GW (G₀W₀@r2SCAN) predicts that CsIn3As2Te2 (I-4m2) (start: r²SCAN) has a computed energy gap of 1.2 eV. r2SCAN+rVV10 gives InGeTe (P-3m1) (spin-restricted) a computed energy gap of 0.0 eV. DD-r2SCANH predicts that BeSiO3 (Pbcm) has a computed energy gap of 10.1 eV. hybrid DFT (HSE06) predicts that C3H4N2I (P-1) has a computed energy gap of 3.4 eV. HSEsol predicts that RbK2Cd3Sb3 (rubidium potassium cadmium antimonide) (P-62m) has a computed energy gap of 0.6 eV. hybrid DFT (HSE06) predicts that iodide of Millon's base (Hg2NI) has a computed energy gap of 1.6 eV. DFT (r2SCAN) gives Ho5O5Br3Cl2 (P4/n) (remark: 4f levels left out) a computed energy gap of 5.2 eV. DFT (r2SCAN) predicts that Eu3Be2Si4 (europium beryllium silicide) (P-62m) has a computed energy gap of 0.0 eV. r2SCAN+U gives MnCrF7 (manganese chromium fluoride) (Imma) a computed energy gap of 2.2 eV. r2SCAN+rVV10 predicts that RbAuSe3 (rubidium gold selenide) (C2/c) has a computed energy gap of 1.3 eV. In experiments on ThPt (B_f, Cmcm), the band gap is 0 eV (a metal, no gap). DFT (r2SCAN) gives ThPt (Pnma) a computed energy gap of 0.0 eV. hybrid DFT (HSE06) gives Bi2MgI2 (R-3m) a computed energy gap of 0.9 eV. hybrid DFT (HSE06) predicts that TlSO3Cl (P21/m) has a computed energy gap of 5.2 eV. hybrid DFT (HSE06) predicts that PbSnTeSe (R3m) has a computed energy gap of 0.4 eV. GW (G₀W₀@r2SCAN) gives LiAg3I4 (P-43m) (start: r²SCAN) a computed energy gap of 3.5 eV. r2SCAN+rVV10 gives KPaCl6 (F-43m) a computed energy gap of 2.9 eV. DFT (r2SCAN) gives Zr3Co4NiB2 (zirconium cobalt nickel boride) (P4/mbm) a computed energy gap of 0.0 eV. DFT (r2SCAN) predicts that K2VO2(AsO4) (P2_1) has a computed energy gap of 3.4 eV. DD-r2SCANH with spin-orbit coupling gives RbKO (rubidium potassium oxide) (P4/nmm) a computed energy gap of 4.7 eV. DFT-PBE predicts that La2LuMnO6 (P21/c) has a computed energy gap of 0.7 eV. DFT (r2SCAN) gives Mn3CoC (Pm-3m) a computed energy gap of 0.0 eV. DFT-PBE predicts that MnPtSi (manganese platinum silicide) (Pnma) has a computed energy gap of 0.0 eV. r2SCAN+rVV10 predicts that Sr4CrSe5 (strontium chromium selenide) (P2_1/m) has a computed energy gap of 0.2 eV. r2SCAN+rVV10 predicts that Li2CuTaTe4 (lithium copper tantalum telluride) (P222) has a computed energy gap of 1.4 eV. r2SCAN+U gives Li4Fe3F12 (lithium iron fluoride) (R-3) a computed energy gap of 0.9 eV. hybrid DFT (HSE06) gives LiAuCl2 (lithium gold chloride) (R-3m) a computed energy gap of 4.0 eV. hybrid DFT (HSE06) predicts that Sr2NiH5 (Pmn21) has a computed energy gap of 1.8 eV. hybrid DFT (HSE06) gives K2CuN (potassium copper nitride) (Pnma) a computed energy gap of 1.3 eV. Measurements on K2SiF6 (Fm-3m) find an optical gap of 9.6 eV (powder, 7.3 K, exciton peak in synchrotron VUV luminescence excitation spectrum). GW (G₀W₀@r2SCAN) gives cubic K2SiF6 a computed energy gap of 13.2 eV. DFT (r2SCAN) gives intermetallic SrLaMgAg (F-43m) a computed energy gap of 0.0 eV. DFT (r2SCAN) predicts that intermetallic NaLuPb (P6_3/mmc) has a computed energy gap of 0.0 eV. hybrid DFT (HSE06) predicts that KUO3 (Pm-3m) has a computed energy gap of 3.8 eV.